Relaxed structures from a DFT study of interstitial Au in CdS (P63mc)

They can include metastable forms and reference structures, such as a clean host or a free molecule. Learned potentials proposed many of the starting structures, and made any amorphous part.

A periodic cell (AuCd24S24, charge +3), relaxed in r2SCAN+rVV10 with forces of up to 0.14 eV/Å left:
49
Lattice="8.2872 0 -6.7361 -4.1436 7.1769 -6.7361 4.1436 7.1769 6.7361" pbc="T T T"
Au 4.34 7.214 -10.929
S 4.121 4.781 -7.516
S 2.043 8.395 -7.514
S 6.21 8.397 -7.531
Cd 8.255 2.401 -6.786
Cd 6.21 5.991 -6.767
Cd 2.062 5.999 -6.719
Cd 4.124 9.592 -6.742
S -2.052 5.839 -4.265
S 8.208 2.435 -4.224
S 4.055 2.467 -4.221
S 2.053 6.042 -4.198
S 6.195 5.964 -4.239
S 8.275 9.477 -4.226
S 4.186 9.605 -4.219
S 0.124 9.667 -4.236
S 6.239 13.223 -4.232
Cd 2.03 1.234 -3.353
Cd 4.12 4.843 -3.354
Cd 6.186 8.326 -3.366
Cd 0.133 4.725 -3.276
Cd 8.277 4.941 -3.296
Cd 2.135 8.41 -3.338
Cd 4.101 11.946 -3.338
Cd 5.988 1.299 -3.244
Cd -1.852 8.671 -3.239
Cd 8.205 11.717 -3.238
S 2.049 1.209 -0.826
S 0.008 4.809 -0.794
S 4.135 4.81 -0.838
S 8.262 4.804 -0.807
S 2.071 8.399 -0.829
S 6.191 8.377 -0.85
S 10.33 8.389 -0.843
S -0.011 11.973 -0.843
S 4.167 11.969 -0.843
Cd 10.352 5.996 -0.057
Cd 2.087 13.154 -0.088
Cd 4.098 2.428 -0.024
Cd 2.092 6.02 0
Cd 6.186 6.013 0.008
Cd 8.256 9.543 -0.003
Cd 0.013 9.594 -0.009
Cd 4.146 9.58 -0.005
S 2.089 5.967 2.528
S 6.263 6.039 2.533
S 4.118 9.588 2.522
Cd 4.192 4.863 3.377
Cd 2.086 8.353 3.368

A periodic cell (AuCd24S24, charge +1), relaxed in r2SCAN+rVV10 with forces of up to 0.16 eV/Å left:
49
Lattice="8.2872 0 -6.7361 -4.1436 7.1769 -6.7361 4.1436 7.1769 6.7361" pbc="T T T"
Au 4.958 7.737 -11.054
S 2.025 8.322 -7.602
S 4.122 4.743 -7.541
S 6.253 8.337 -7.326
Cd 2.039 5.937 -6.767
Cd 4.065 9.542 -6.797
Cd 6.205 5.865 -6.705
Cd 6.21 13.102 -6.745
S 7.933 2.526 -4.366
S 4.036 2.386 -4.257
S -2.119 5.778 -4.34
S 4.233 9.571 -4.27
S 0.258 9.65 -4.33
S 6.235 5.912 -4.191
S 2.107 5.995 -4.238
S 6.222 13.13 -4.224
S 8.293 9.515 -4.123
Cd 6.024 1.148 -3.375
Cd 4.148 4.746 -3.397
Cd 0.086 4.794 -3.396
Cd 6.219 8.295 -3.391
Cd 2.248 8.362 -3.392
Cd 4.153 11.937 -3.414
Cd 8.361 4.838 -3.339
Cd 8.227 11.886 -3.306
Cd -1.295 8.584 -2.856
S 1.994 1.151 -0.906
S 4.12 4.735 -0.867
S -0.009 4.789 -0.893
S 2.035 8.345 -0.871
S 6.16 8.318 -0.865
S 10.289 8.295 -0.871
S -0.053 11.887 -0.904
S 4.138 11.914 -0.888
S 8.276 4.749 -0.842
Cd -0.094 2.379 -0.17
Cd 2.037 13.082 -0.167
Cd 4.061 2.326 -0.13
Cd 2.073 5.953 -0.053
Cd 6.183 5.933 -0.045
Cd 4.11 9.53 -0.043
Cd 8.229 9.503 -0.048
Cd 0.083 9.597 0.137
S 2.111 5.958 2.478
S 6.263 5.996 2.484
S 4.084 9.603 2.488
Cd 4.207 4.84 3.309
Cd 6.133 8.378 3.296
Cd 2.092 8.326 3.355

A periodic cell (AuCd24S24, charge +2, atomic moments summing to 0.7 μB), relaxed in r2SCAN+rVV10:
49
Lattice="8.2872 0 -6.7361 -4.1436 7.1769 -6.7361 4.1436 7.1769 6.7361" pbc="T T T"
Au 4.344 7.221 -10.92
S 4.123 4.779 -7.521
S 2.042 8.395 -7.519
S 6.215 8.403 -7.522
Cd 8.254 2.404 -6.776
Cd 6.207 5.988 -6.77
Cd 2.057 5.996 -6.727
Cd 4.123 9.591 -6.747
S -2.032 5.844 -4.259
S 4.052 2.462 -4.217
S 8.204 2.458 -4.213
S 2.058 6.039 -4.203
S 6.194 5.972 -4.236
S 8.28 9.481 -4.222
S 4.184 9.603 -4.22
S 0.118 9.661 -4.242
S 6.227 13.216 -4.225
Cd 2.029 1.226 -3.352
Cd 4.12 4.84 -3.36
Cd 6.191 8.334 -3.365
Cd 6 1.3 -3.256
Cd 0.134 4.731 -3.282
Cd 8.277 4.944 -3.301
Cd 2.135 8.41 -3.347
Cd 8.218 11.731 -3.252
Cd 4.101 11.943 -3.339
Cd -1.852 8.652 -3.239
S 2.044 1.205 -0.823
S 0.005 4.806 -0.795
S 4.129 4.811 -0.839
S 8.264 4.805 -0.808
S 2.07 8.397 -0.832
S 6.193 8.376 -0.845
S 10.334 8.387 -0.835
S -0.013 11.975 -0.844
S 4.162 11.967 -0.84
Cd 2.079 13.149 -0.076
Cd 4.094 2.428 -0.033
Cd 2.081 6.019 0.002
Cd 6.184 6.005 0.002
Cd 10.349 5.994 -0.047
Cd 8.256 9.543 -0.004
Cd 0.02 9.601 -0.006
Cd 4.142 9.578 -0.007
S 2.089 5.976 2.532
S 6.259 6.031 2.53
S 4.121 9.588 2.525
Cd 4.191 4.858 3.37
Cd 2.092 8.359 3.377

A periodic cell (AuCd24S24, charge -1), relaxed in r2SCAN+rVV10:
49
Lattice="8.2872 0 -6.7361 -4.1436 7.1769 -6.7361 4.1436 7.1769 6.7361" pbc="T T T"
Au 4.167 7.188 -11.818
Cd 4.159 4.869 -10.128
Cd 6.168 8.341 -10.118
Cd 2.148 8.355 -10.132
S 4.122 4.807 -7.573
S 6.188 8.343 -7.565
S 2.097 8.366 -7.575
Cd 6.231 5.945 -6.763
Cd 2.026 5.968 -6.761
Cd 8.263 9.532 -6.757
Cd 4.145 9.605 -6.764
Cd 8.298 2.308 -6.62
Cd -2.162 5.994 -6.614
Cd 6.299 13.21 -6.608
S 4.215 2.391 -4.234
S 2.166 5.941 -4.214
S 6.224 6.093 -4.216
S -0.034 9.518 -4.239
S 4.061 9.539 -4.214
S 8.272 9.638 -4.224
S 8.305 2.711 -3.996
S -1.786 5.83 -3.989
S 5.959 13.024 -3.992
Cd 4.245 4.772 -3.386
Cd 2.015 8.314 -3.381
Cd 6.191 8.475 -3.383
Cd 0.249 4.626 -3.233
Cd 8.31 5.074 -3.228
Cd 3.907 11.855 -3.234
S 2.126 1.201 -0.901
S 10.311 8.411 -0.899
S -0.022 11.877 -0.904
S 4.18 4.78 -0.848
S 2.052 8.328 -0.843
S 6.188 8.396 -0.845
S 0.039 4.701 -0.716
S 8.344 4.865 -0.712
S 4.044 11.954 -0.714
Cd 4.163 2.375 -0.039
Cd 2.101 5.943 0.009
Cd 6.225 6.009 0.005
Cd 4.102 9.546 0.011
Cd 8.276 9.589 -0.034
S 6.118 5.947 2.521
S 2.104 6.087 2.523
S 4.235 9.494 2.526
Cd 4.061 4.727 3.335
Cd 6.319 8.322 3.337
Cd 2.077 8.477 3.339

A periodic cell (AuCd24S24, atomic moments summing to 0.7 μB), relaxed in r2SCAN+rVV10:
49
Lattice="8.2872 0 -6.7361 -4.1436 7.1769 -6.7361 4.1436 7.1769 6.7361" pbc="T T T"
Au 4.14 7.175 -11.783
Cd 4.17 4.762 -10.092
S 4.123 4.788 -7.571
S 6.198 8.345 -7.576
S 2.08 8.37 -7.57
Cd 6.222 5.948 -6.774
Cd 2.032 5.967 -6.78
Cd 4.147 9.585 -6.779
Cd 8.286 2.332 -6.712
Cd 6.249 13.179 -6.714
S 4.168 2.405 -4.246
S 2.129 5.975 -4.241
S 6.222 6.038 -4.236
S 0.002 9.556 -4.248
S 4.118 9.56 -4.238
S 8.286 9.587 -4.247
S 8.304 2.588 -4.099
S -1.898 5.894 -4.1
S 6.084 13.089 -4.096
Cd 6.211 1.236 -3.356
Cd 4.197 4.791 -3.403
Cd -2.044 8.386 -3.364
Cd 2.061 8.353 -3.405
Cd 6.206 8.422 -3.401
Cd 0.185 4.684 -3.313
Cd 8.312 4.995 -3.306
Cd 3.991 11.892 -3.314
S 2.103 1.2 -0.9
S 4.154 4.779 -0.87
S 2.056 8.339 -0.872
S 6.19 8.381 -0.869
S 10.317 8.392 -0.9
S -0.022 11.903 -0.904
S 0.011 4.726 -0.798
S 8.308 4.823 -0.792
S 4.077 11.957 -0.796
Cd 4.146 2.39 -0.043
Cd 2.077 5.953 -0.032
Cd 6.205 5.994 -0.034
Cd -0.009 9.537 -0.044
Cd 4.11 9.551 -0.033
Cd 8.263 9.565 -0.041
Cd 2.007 13.165 0.022
S 2.104 6.039 2.492
S 6.175 5.976 2.492
S 4.189 9.533 2.493
Cd 4.117 4.767 3.317
Cd 2.086 8.423 3.322
Cd 6.263 8.354 3.321

A periodic cell (AuCd24S24, charge +1), relaxed in r2SCAN+rVV10 with forces of up to 0.15 eV/Å left:
49
Lattice="8.2872 0 -6.7361 -4.1436 7.1769 -6.7361 4.1436 7.1769 6.7361" pbc="T T T"
Cd 2.224 8.274 -10.272
Cd 4.119 4.765 -10.011
Cd 6.13 8.338 -9.877
S 2.252 8.301 -7.716
S 4.101 4.812 -7.477
S 6.19 8.383 -7.405
Cd 8.226 2.41 -6.755
Cd 1.965 5.983 -6.765
Cd 4.135 2.435 -6.672
Cd 6.199 5.978 -6.693
Cd 8.287 9.574 -6.682
Cd 6.17 13.114 -6.721
Cd 4.13 9.601 -6.625
Au -1.043 8.978 -5.815
S 8.347 2.424 -4.219
S 1.964 6.028 -4.245
S 6.282 6.064 -4.174
S 6.185 13.07 -4.194
S -2.133 5.999 -4.113
S 4.123 9.575 -4.114
S 8.298 9.591 -4.147
S 4.221 2.481 -4.044
S -0.025 9.595 -3.874
Cd 4.122 5.042 -3.521
Cd -0.049 4.804 -3.334
Cd 8.28 4.779 -3.325
Cd 2.098 8.346 -3.288
Cd 6.232 8.443 -3.295
Cd 10.332 8.385 -3.287
Cd 4.082 11.974 -3.324
Cd 4.468 2.623 -1.226
S 4.112 5.034 -0.963
S 1.929 1.097 -0.942
S -0.039 4.788 -0.81
S 8.238 4.769 -0.804
S 2.043 8.354 -0.767
S 6.207 8.443 -0.751
S 4.062 11.949 -0.802
S -0.04 11.953 -0.791
S 10.299 8.353 -0.749
Cd 6.223 6.035 -0.005
Cd 4.087 9.567 0.044
Cd 1.992 5.971 0.075
Cd 2.012 13.096 0.096
S 6.196 6.004 2.528
S 2.042 6.011 2.588
S 4.099 9.594 2.583
Cd 6.219 8.42 3.165
Cd 4.118 4.89 3.418

A periodic cell (AuCd24S24, charge +1), relaxed in r2SCAN+rVV10 with forces of up to 0.11 eV/Å left:
49
Lattice="8.2872 0 -6.7361 -4.1436 7.1769 -6.7361 4.1436 7.1769 6.7361" pbc="T T T"
Cd 2.092 8.353 -10.082
S 4.028 4.717 -7.569
S 2.153 8.296 -7.552
S 6.261 8.332 -7.555
Cd 0.054 9.422 -6.756
Cd 4.186 9.562 -6.755
Cd 2.023 5.942 -6.68
Cd 6.022 5.95 -6.732
Cd -2.048 5.981 -6.715
Cd 8.167 9.721 -6.658
S 4.181 2.365 -4.221
S 8.311 2.352 -4.185
S -2.112 5.991 -4.196
S 6.204 5.963 -4.22
S -0.004 9.577 -4.22
S 4.236 9.586 -4.225
S 8.312 9.558 -4.164
S 6.222 13.166 -4.212
S 2.005 6.014 -4.127
Cd -0.079 4.725 -3.472
Cd 4.088 4.777 -3.519
Cd 2.131 8.463 -3.504
Cd 8.216 4.713 -3.372
Cd 6.251 8.334 -3.362
Cd 8.263 11.962 -3.36
Cd -2.039 8.365 -3.349
Cd 4.199 11.957 -3.337
Cd 0.093 11.92 -3.24
S 4.43 4.589 -0.996
S -0.257 4.671 -0.923
S 8.366 4.758 -0.855
S 10.389 8.42 -0.864
S 2.025 8.726 -0.948
S 2.091 1.175 -0.848
S 6.237 8.295 -0.838
S 4.13 11.932 -0.809
S -0.023 12.059 -0.769
Cd 1.246 6.504 -0.555
Cd 0.054 2.331 0.046
Cd 6.333 5.937 0.035
Cd 10.329 6.067 0.001
Cd 4.243 9.538 0.007
Cd 8.292 9.513 -0.012
Au 3.167 5.269 0.79
S 4.217 9.519 2.516
S 6.258 5.941 2.564
S 2.035 5.966 2.673
Cd 2.131 8.418 3.346
Cd 6.285 8.333 3.364

A periodic cell (AuCd24S24, charge +2, atomic moments summing to 0.7 μB), relaxed in r2SCAN+rVV10 with forces of up to 0.12 eV/Å left:
49
Lattice="8.2872 0 -6.7361 -4.1436 7.1769 -6.7361 4.1436 7.1769 6.7361" pbc="T T T"
Cd 6.194 8.42 -10.113
Au 6.376 5.153 -8.989
S 4.222 4.758 -7.586
S 2.057 8.416 -7.561
S 6.167 8.392 -7.566
Cd 2.111 6.035 -6.828
Cd 8.243 9.576 -6.764
Cd 8.258 2.299 -6.709
Cd 4.143 2.371 -6.693
Cd -0.039 9.551 -6.724
Cd 4.116 9.606 -6.705
Cd 6.189 6.18 -6.397
S -2.196 6.076 -4.378
S 2.204 6.061 -4.282
S 4.125 2.403 -4.178
S 8.277 2.42 -4.192
S 8.252 9.539 -4.231
S -0.023 9.575 -4.199
S 4.153 9.568 -4.185
S 6.109 13.244 -4.217
S 6.227 5.991 -3.987
Cd 0.363 4.64 -3.597
Cd 8.03 11.9 -3.518
Cd 2.058 8.435 -3.375
Cd 4.106 11.944 -3.369
Cd 6.217 1.269 -3.34
Cd 4.143 4.752 -3.302
Cd 8.352 4.777 -3.329
Cd 6.199 8.417 -3.279
Cd 10.324 8.402 -3.343
S 2.021 8.394 -0.855
S -0.061 11.956 -0.858
S 2.052 1.176 -0.838
S -0.072 4.722 -0.756
S 4.068 4.773 -0.791
S 8.246 4.791 -0.813
S 6.218 8.364 -0.774
S 10.323 8.365 -0.832
S 4.209 11.916 -0.831
Cd 2.083 13.091 -0.258
Cd 2.046 6.041 -0.003
Cd 6.164 5.957 0.01
Cd 10.31 5.981 -0.019
Cd 4.119 9.509 -0.025
S 6.188 5.943 2.543
S 2.049 6.023 2.517
S 4.152 9.473 2.508
Cd 4.089 4.79 3.341
Cd 6.241 8.318 3.362

A periodic cell (AuCd24S24, charge +1), relaxed in r2SCAN+rVV10:
49
Lattice="8.2872 0 -6.7361 -4.1436 7.1769 -6.7361 4.1436 7.1769 6.7361" pbc="T T T"
Cd 6.048 8.346 -10.106
S 4.133 4.734 -7.604
S 1.971 8.311 -7.613
S 6.142 8.336 -7.589
Cd 2.014 5.877 -6.912
Cd 4.03 9.511 -6.857
Cd 8.211 2.339 -6.766
Cd 6.156 5.961 -6.735
Cd 8.153 9.563 -6.731
S 1.997 5.603 -4.359
Au 0.853 7.595 -4.293
S -0.215 9.648 -4.274
S 4.346 9.693 -4.324
S 4.081 2.408 -4.218
S 8.195 2.405 -4.238
S -2.105 5.958 -4.213
S 6.214 6.013 -4.208
S 8.314 9.557 -4.215
S 6.266 13.201 -4.236
Cd 6.147 1.222 -3.413
Cd 4.209 4.784 -3.365
Cd 8.257 4.767 -3.373
Cd 10.3 8.264 -3.371
Cd 8.274 11.931 -3.389
Cd 4.198 12.077 -3.428
Cd -0.136 4.666 -3.286
Cd 6.298 8.372 -3.34
Cd 2.657 8.882 -2.829
S 4.114 4.789 -0.859
S 4.045 11.876 -0.907
S 1.998 1.141 -0.832
S -0.059 4.755 -0.79
S 8.235 4.75 -0.845
S 10.287 8.324 -0.845
S 6.147 8.362 -0.825
S -0.04 11.931 -0.821
S 2.05 8.377 -0.567
Cd 4.053 2.387 -0.106
Cd 2.03 5.891 -0.004
Cd 10.303 5.944 -0.025
Cd 6.186 5.966 -0.024
Cd 8.242 9.532 -0.011
Cd 2.038 13.117 0.001
Cd 4.192 9.598 0.179
S 2.059 5.894 2.524
S 6.218 5.974 2.505
S 4.095 9.472 2.652
Cd 4.172 4.863 3.419
Cd 6.217 8.346 3.387

A periodic cell (AuCd24S24, charge +1), relaxed in r2SCAN+rVV10:
49
Lattice="8.2872 0 -6.7361 -4.1436 7.1769 -6.7361 4.1436 7.1769 6.7361" pbc="T T T"
Cd 4.129 4.837 -10.08
S 4.121 4.851 -7.555
S 1.988 8.378 -7.566
S 6.146 8.448 -7.569
Cd 4.103 2.491 -6.737
Cd 2.035 6.013 -6.716
Cd 6.107 6.105 -6.664
Cd 4.046 9.516 -6.692
Cd 8.214 9.598 -6.731
Cd 6.125 13.036 -6.652
Au 8.276 3.7 -5.905
S 4.164 2.48 -4.227
S -2.082 5.981 -4.2
S 2.038 6.013 -4.186
S 4.116 9.549 -4.172
S 0.013 9.602 -4.165
S 8.198 9.64 -4.203
S 6.206 6.034 -4.134
S 6.174 13.167 -4.15
S 8.29 2.346 -4.043
Cd -0.009 4.732 -3.495
Cd 10.204 8.333 -3.521
Cd 6.129 1.195 -3.353
Cd 4.114 4.853 -3.358
Cd -1.986 8.35 -3.348
Cd 2.06 8.386 -3.304
Cd 6.182 8.416 -3.291
Cd 4.127 11.92 -3.332
Cd 8.236 4.831 -3.194
S 2.288 1.02 -0.953
S -0.053 5.127 -0.963
S 10.068 8.184 -0.959
S 4.085 4.801 -0.833
S 6.204 8.379 -0.763
S 2.053 8.475 -0.774
S 4.179 11.897 -0.801
S -0.044 12.002 -0.805
Cd -0.042 1.561 -0.737
S 8.19 4.735 -0.723
Cd 6.143 5.984 0.019
Cd 2.108 6.087 0.007
Cd 2.105 13.02 0.021
Cd 4.129 2.46 0.064
Cd 4.154 9.55 0.096
S 2.025 5.932 2.536
S 6.202 5.915 2.54
S 4.128 9.475 2.659
Cd 6.331 8.312 3.218
Cd 4.11 4.81 3.406

A periodic cell (AuCd24S24, charge +1), relaxed in r2SCAN+rVV10 with forces of up to 0.15 eV/Å left:
49
Lattice="8.2872 0 -6.7361 -4.1436 7.1769 -6.7361 4.1436 7.1769 6.7361" pbc="T T T"
Au 4.961 7.743 -11.016
S 2.009 8.355 -7.57
S 4.098 4.77 -7.513
S 6.223 8.377 -7.287
Cd 8.185 2.414 -6.867
Cd 4.037 9.586 -6.75
Cd 6.179 5.898 -6.686
Cd 2.02 5.97 -6.734
Cd 6.192 13.136 -6.719
Cd 8.355 9.62 -6.565
S 7.953 2.545 -4.322
S -2.148 5.769 -4.319
S 0.234 9.691 -4.297
S 4.035 2.422 -4.228
S 6.211 5.939 -4.169
S 2.084 6.028 -4.205
S 4.205 9.607 -4.227
S 6.205 13.166 -4.198
S 8.273 9.533 -4.091
Cd 0.062 4.828 -3.364
Cd 4.125 4.782 -3.361
Cd 6.192 8.321 -3.365
Cd 2.217 8.393 -3.353
Cd 4.136 11.979 -3.385
Cd 6.022 1.188 -3.344
Cd 8.335 4.875 -3.307
Cd 8.196 11.901 -3.278
Cd -1.346 8.697 -2.809
S 1.977 1.178 -0.876
S -0.03 4.821 -0.859
S -0.077 11.909 -0.877
S 4.12 11.95 -0.859
S 4.099 4.762 -0.833
S 8.254 4.787 -0.808
S 10.282 8.331 -0.84
S 2.022 8.375 -0.833
S 6.145 8.351 -0.838
Cd 4.041 2.351 -0.096
Cd 2.012 13.107 -0.143
Cd 2.051 5.98 -0.018
Cd 6.16 5.968 -0.013
Cd 8.218 9.53 -0.02
Cd 4.1 9.568 -0.015
S 2.089 5.991 2.512
S 6.247 6.039 2.515
S 4.073 9.636 2.518
Cd 4.192 4.885 3.337
Cd 6.128 8.424 3.326
Cd 2.083 8.361 3.383

A periodic cell (AuCd48S48, charge +1), relaxed in r2SCAN+rVV10:
97
Lattice="0 0 13.4722 12.4308 7.1769 0 0 14.3539 0" pbc="T T T"
Cd 10.363 13.079 0.013
Cd 8.225 16.782 0.009
S 2.082 5.885 2.448
S 10.286 6.031 2.448
S 4.262 9.624 2.443
S 2.186 13.226 2.448
S 0.028 2.387 2.504
S 6.223 6.003 2.499
S 8.332 9.601 2.497
S 10.389 13.134 2.548
S 6.247 13.167 2.51
S 4.201 16.759 2.489
S 8.289 16.774 2.546
S 0.137 9.642 2.635
Cd 2.307 8.256 3.136
Cd 0.021 12.215 3.137
Cd 10.406 15.569 3.081
Cd 2.127 1.246 3.333
Cd 4.18 4.779 3.344
Cd 6.284 8.389 3.333
Cd 0.019 4.758 3.378
Cd 8.273 4.809 3.371
Cd 10.381 8.4 3.351
Cd 4.184 11.976 3.355
Cd 8.291 11.97 3.366
Cd 6.23 15.537 3.363
Cd 0.342 9.765 5.449
S 2.282 8.279 5.707
S 0.023 12.187 5.711
S 10.286 15.499 5.752
S 2.101 1.237 5.862
S 4.142 4.801 5.872
S 6.264 8.376 5.862
S 10.377 8.367 5.88
S 4.143 11.959 5.881
S 8.28 11.963 5.895
S 12.416 11.968 5.903
S 6.214 15.542 5.893
S 8.285 19.123 5.899
Cd 0.016 2.385 6.702
Cd 4.163 2.42 6.705
Cd 2.055 5.963 6.722
Cd 6.21 5.995 6.694
Cd 10.334 5.977 6.726
Cd 4.215 9.578 6.712
Cd 8.318 9.571 6.706
Cd 2.118 13.214 6.711
Cd 6.211 13.155 6.721
Cd 8.254 16.748 6.748
Cd 10.343 13.119 6.759
Au 11.433 16.157 7.663
S 0.007 2.396 9.229
S 2.066 5.971 9.243
S 6.217 5.981 9.223
S 10.349 5.983 9.248
S 4.148 9.56 9.236
S 8.292 9.571 9.233
S 2.068 13.167 9.235
S 6.214 13.156 9.246
S 4.152 16.75 9.232
S 10.328 13.171 9.3
S 8.296 16.711 9.291
S 12.422 16.736 9.637
Cd 4.154 4.781 10.049
Cd 4.142 11.961 10.039
Cd 2.081 1.214 10.053
Cd 2.15 8.319 10.126
Cd 6.233 8.367 10.05
Cd 10.365 8.39 10.054
Cd 8.261 11.939 10.092
Cd 12.414 11.956 10.058
Cd 6.194 15.542 10.081
Cd 8.271 19.125 10.053
Cd 12.425 19.229 10.122
Cd 10.253 15.483 10.363
S 2.085 1.228 12.583
S 4.17 4.782 12.58
S 8.277 4.781 12.587
S 6.254 8.365 12.581
S 10.374 8.399 12.585
S 4.165 11.972 12.568
S 8.282 11.963 12.621
S 12.427 11.954 12.59
S 6.219 15.54 12.612
S 2.111 8.366 12.676
S 0.015 11.994 12.674
S 10.36 15.546 12.862
Cd 0.014 2.392 13.441
Cd 4.156 2.4 13.427
Cd 2.085 5.933 13.386
Cd 6.218 5.989 13.435
Cd 10.324 6.013 13.382
Cd 4.211 9.592 13.384
Cd 8.302 9.57 13.438
Cd 2.126 13.198 13.387
Cd 6.216 13.157 13.45
Cd 0.061 9.601 13.458

A periodic cell (AuCd48S48, charge -1), relaxed in r2SCAN+rVV10:
97
Lattice="0 0 13.4722 12.4308 7.1769 0 0 14.3539 0" pbc="T T T"
Cd 4.127 2.396 0.029
Cd 2.048 5.971 0.021
Cd 6.242 5.981 0.019
Cd -0.001 9.59 0.028
Cd 4.133 9.606 0.018
Cd 8.294 9.567 0.028
Cd 10.381 13.144 0.019
Cd 6.183 13.154 0.021
Cd 8.291 16.786 0.017
Cd 0.001 2.35 0.08
Cd 10.401 6.016 0.095
Cd 2.025 13.19 0.084
Au 0.003 0.017 1.612
S 2.078 6.115 2.55
S 4.239 9.525 2.549
S 6.319 13.117 2.549
S 10.356 13.282 2.547
S 8.192 16.689 2.547
S 4.096 2.38 2.566
S 6.109 5.949 2.551
S 0 9.635 2.563
S 8.333 9.556 2.564
S -0.001 2.733 2.68
S 10.062 5.829 2.689
S 2.348 13.003 2.683
Cd 1.987 1.158 3.299
Cd 10.445 8.336 3.296
Cd 12.417 19.251 3.294
Cd 4.033 4.773 3.383
Cd 6.292 8.312 3.388
Cd 2.103 8.501 3.388
Cd 8.401 11.944 3.385
Cd 6.133 15.481 3.382
Cd 10.333 15.671 3.383
Cd 8.032 4.648 3.509
Cd 0.005 5.077 3.504
Cd 4.384 11.841 3.505
S 2.059 1.204 5.856
S 4.115 4.8 5.921
S 2.079 8.402 5.924
S 6.218 8.359 5.925
S 10.355 8.38 5.855
S 8.301 11.973 5.925
S 6.2 15.544 5.923
S 10.343 15.578 5.924
S 12.426 19.153 5.853
S 8.225 4.761 6.021
S 4.195 11.937 6.018
S 12.425 12.038 6.018
Cd 4.119 2.395 6.715
Cd 10.349 5.988 6.664
Cd 8.296 9.569 6.723
Cd 12.423 9.588 6.667
Cd 2.072 13.161 6.666
Cd 12.425 16.777 6.724
Cd 2.084 6.025 6.805
Cd 6.17 5.987 6.808
Cd 4.158 9.544 6.806
Cd 6.249 13.17 6.809
Cd 10.332 13.204 6.809
Cd 8.262 16.72 6.809
S -0.001 2.398 9.216
S 10.357 5.99 9.215
S 2.067 13.161 9.215
S 4.165 2.414 9.252
S 2.077 5.991 9.335
S 6.207 5.989 9.338
S 4.141 9.568 9.337
S 8.264 9.588 9.26
S 6.22 13.168 9.338
S 10.351 13.171 9.338
S 8.284 16.747 9.34
S 12.429 16.731 9.261
Cd 2.079 1.203 10.048
Cd 0.001 4.759 10.12
Cd 8.314 4.811 10.121
Cd 10.353 8.383 10.058
Cd 4.111 11.982 10.122
Cd 12.423 19.142 10.059
Cd 4.139 4.776 10.162
Cd 2.057 8.389 10.16
Cd 6.228 8.384 10.16
Cd 8.289 11.952 10.164
Cd 6.196 15.562 10.164
Cd 10.37 15.571 10.163
S 2.116 1.229 12.559
S 10.312 8.404 12.568
S 12.428 19.097 12.569
S 0.002 4.744 12.663
S 4.144 4.8 12.69
S 8.329 4.821 12.663
S 2.071 8.377 12.688
S 6.204 8.382 12.688
S 4.096 11.992 12.664
S 8.281 11.97 12.694
S 6.216 15.562 12.695
S 10.358 15.554 12.693

A periodic cell (AuCd48S48, atomic moments summing to 0.7 μB), relaxed in r2SCAN+rVV10:
97
Lattice="0 0 13.4722 12.4308 7.1769 0 0 14.3539 0" pbc="T T T"
Cd 0 2.358 0.04
Cd 4.15 2.396 0.01
Cd 2.067 5.968 0.009
Cd 6.223 5.987 0.008
Cd 10.378 5.998 0.041
Cd 4.132 9.582 0.01
Cd 8.274 9.581 0.011
Cd 10.363 13.143 0.014
Cd 2.033 13.172 0.039
Cd 6.196 13.163 0.011
Cd 12.426 16.73 0.011
Cd 8.293 16.759 0.013
Au 12.423 7.177 1.706
S 2.094 6.037 2.549
S 6.179 5.978 2.546
S 4.187 9.55 2.549
S 6.271 13.154 2.55
S 8.26 16.727 2.549
S 4.144 2.396 2.552
S 0.007 9.583 2.552
S 8.299 9.578 2.552
S 10.362 13.214 2.552
S 0.011 2.581 2.654
S 10.22 5.91 2.66
S 2.232 13.075 2.653
Cd 2.089 1.208 3.403
Cd 4.117 4.783 3.394
Cd 2.093 8.42 3.395
Cd 6.248 8.355 3.395
Cd 10.356 8.407 3.41
Cd 0.016 11.95 3.411
Cd 8.337 11.967 3.394
Cd 6.199 15.532 3.393
Cd 10.35 15.597 3.395
Cd 8.134 4.707 3.458
Cd 0.014 4.984 3.46
Cd 4.316 11.878 3.456
S 2.076 1.201 5.933
S 4.138 4.793 5.927
S 2.084 8.386 5.928
S 6.222 8.369 5.928
S 10.362 8.385 5.937
S 0.004 11.965 5.937
S 8.302 11.974 5.928
S 6.217 15.545 5.927
S 10.353 15.564 5.928
S 0.005 4.827 5.972
S 8.263 4.777 5.972
S 4.179 11.95 5.969
Cd 0.007 2.414 6.741
Cd 10.353 5.984 6.738
Cd 2.09 13.156 6.739
Cd 4.15 2.399 6.754
Cd 2.087 6.004 6.788
Cd 6.2 5.987 6.786
Cd 0.003 9.568 6.755
Cd 4.158 9.559 6.787
Cd 8.286 9.581 6.756
Cd 6.238 13.164 6.787
Cd 10.354 13.181 6.787
Cd 8.28 16.738 6.784
S 0.002 2.396 9.275
S 4.158 2.401 9.283
S 2.074 5.981 9.32
S 6.218 5.985 9.318
S 10.358 5.985 9.273
S 0 9.555 9.284
S 4.143 9.573 9.32
S 8.276 9.582 9.285
S 2.072 13.157 9.274
S 6.214 13.162 9.319
S 10.36 13.159 9.32
S 8.29 16.75 9.317
Cd 2.079 1.2 10.086
Cd 0.001 4.776 10.143
Cd 4.147 4.783 10.134
Cd 8.298 4.793 10.142
Cd 2.07 8.376 10.135
Cd 6.219 8.38 10.134
Cd 10.354 8.381 10.091
Cd 4.134 11.971 10.143
Cd 8.287 11.964 10.137
Cd 6.215 15.556 10.136
Cd 10.362 15.553 10.137
Cd 12.429 19.134 10.088
S 2.106 1.215 12.612
S 10.32 8.395 12.619
S 12.422 19.097 12.617
S -0.001 4.759 12.679
S 4.152 4.788 12.668
S 8.304 4.8 12.679
S 2.068 8.362 12.669
S 6.203 8.384 12.667
S 4.116 11.976 12.678
S 8.272 11.972 12.67
S 10.353 15.535 12.67
S 6.225 15.558 12.669
